With DFT-PBEsol, we obtain for Ta2Nb2CN (#156) (-2% (11-20) biaxial strain) an average DOS within approximately ±0.2 eV of the Fermi level of 0.361 states/eV per atom, a strain-induced change in total energy of 18.30 meV per atom and a mean in-plane stress σ∥ (positive = tensile) of -11.27 GPa.

With HSE06+D3(BJ), we obtain for Zr3SSe5 (#156) (+2% biaxial strain parallel to (0001), zero out-of-plane strain) a lowest Γ-point phonon frequency excluding acoustic modes (imaginary reported as negative) of 25.80 1/cm.

With DFT-r2SCAN, we obtain for CaAl2Te4 (#125) (+0.5% (001) biaxial strain) a lattice parameter a of 8.201 angstrom, a c of 6.720 angstrom, a volumetric mass density of 4.442 g/cm^3, an average nearest-neighbor distance of 2.744 angstrom, a minimum first-shell distance around Al of 2.621 angstrom and a longest center-to-vertex distance in the Al coordination polyhedron of 2.650 angstrom.

With DFT (LDA), we obtain for HfMoN2 (#51) (remark: doubtful: it includes the strain energy of another functional's geometry) a ΔHf of -1.4 eV per atom.

With DFT-HSE06, we obtain for Rh2CuPb (#225) a lowest Γ-point phonon frequency excluding acoustic modes (imaginary reported as negative) of 160.8 1/cm.

Calculations on CaMg3Bi2N6 (P1) with r²SCAN+D3(BJ)-ATM yield a V/N of 15 Å³/atom.

Calculations on CaScRh2 (P4/mmm) with DFT-r2SCAN yield a Drude plasma energy ħω_p averaged over directions of 5.817 eV, an unscreened plasma energy in the basal plane of 5.959 eV, a Drude ħω_p (c-axis component) of 5.523 eV, a product of resistivity and electron mean free path, averaged over directions of 12.41 10⁻¹⁶ Ω m², a ρλ perpendicular to the c-axis of 11.81 10⁻¹⁶ Ω m² and a product of resistivity and electron mean free path along the c direction of 13.79 10⁻¹⁶ Ω m².

Calculations on HfRh2Ni (#123) with r²SCAN+rVV10 yield a ΔHf of -0.7 eV per atom.

Calculations on AlBN2 (#6) (+1.5% biaxial strain parallel to (100), zero out-of-plane strain) with DFT (LDA) yield a calculated smallest direct gap of 3.157 eV.

Calculations on ordered Cd0.75Zn0.25Se (#215) with DFT-PBEsol (remark: without LO-TO splitting) yield a highest Γ-point phonon frequency of 195 1/cm.

With DFT-PBEsol, we obtain for Rh2CdCu3 (Cmmm) (on the lattice of Rh2CdZn3) (remark: without LO-TO splitting) a highest Γ-point phonon frequency of 211 1/cm.

Calculations on Ca3AlN (Pm-3m) (on the lattice of Ca3GaN) with r²SCAN+D3(BJ) yield an average DOS within approximately ±0.2 eV of the Fermi level of 0.640 states/eV per atom.

Calculations on Tl2GeSeTe (P21/m) with SCAN+rVV10 (remark: doubtful: it includes the strain energy of another functional's geometry) yield a ΔHf of -0.2 eV per atom.

Measurements on ZnS (phase not stated) find a thermal conductivity of 27 W/(m K) (polycrystal, CVD, multispectral grade) and a thermal conductivity of 0.27 W/(cm K) (300 K, pulse method). Measurements on ZnS (wurtzite, P63mc) find a thermal conductivity of 27 W/(m K) (in the basal plane). With PET-OMat-S (machine-learned potential), we obtain for wurtzite zinc sulphide an average κL at 300 K of 32.00 W/mK, a lattice contribution to the thermal conductivity normal to the c axis at 300 K of 31.86 W/mK, a lattice thermal conductivity κL along c at 300 K of 32.27 W/mK and a lattice thermal conductivity (κxx + κyy + κzz)/3 at 300 K with one isotope per element of 35.38 W/mK.

Calculations on KRb3Sr4BiAs3 (#107) with DFT-PBEsol yield a calculated band gap of 0.7 eV.

Calculations on GaSb3Se4Te2 (#160) (+1.6% (0001) biaxial strain) with rVV10 yield a calculated band gap of 0.0 eV.

As measured, PbO2 (P42/mnm) at ambient pressure has a volume of 13.88 Å³/atom (diffraction). Calculations on PbO2 (Pnnm) (at 3 GPa) with DFT-HSE06 yield a V/N of 14 Å³/atom.

In the lab, InVO4 (Cmcm) shows a highest zone-centre phonon of 918 cm⁻¹ (Raman). With DFT-r2SCAN, we obtain for indium vanadate-V (remark: without LO-TO splitting) a highest Γ-point phonon frequency of 827 1/cm.

With vdW-DF2, we obtain for L12 Fe3Ga (-1% (001) biaxial strain) a net spin moment of 1.7 μ_B/atom.

Calculations on TlPbFCl2 (#11) with HSE06+BSE yield a 589 nm refractive index with excitonic contributions included of 2.343.

Calculations on MoSi2-type Au2Al (I4/mmm) (+0.8% uniaxial strain along [110]) with DFT-r2SCAN yield a V/N of 16 Å³/atom.

With r²SCAN+rVV10, we obtain for orthorhombic nickel germanide (uniaxially strained by -1% along [001]) an average DOS within approximately ±0.2 eV of the Fermi level of 0.284 states/eV per atom, a strain-induced change in total energy of 0.517 meV per atom and a σ (uniaxial, tension positive) of -1.253 GPa.

With DFT-PBEsol, we obtain for Ta4N2PAs (#187) an average DOS within approximately ±0.2 eV of the Fermi level of 0.485 states/eV per atom, a modulus of rigidity (Hill average) of 93.18 GPa, a Young's modulus (Voigt–Reuss–Hill average) of 247.6 GPa, a C11 of 322.8 GPa, a C12 of 154.9 GPa and a C13 of 214.3 GPa.

With DFT-r2SCAN, we obtain for NaAgS (#129) a directionally averaged hole effective mass (harmonic mean) of 0.436 m_e.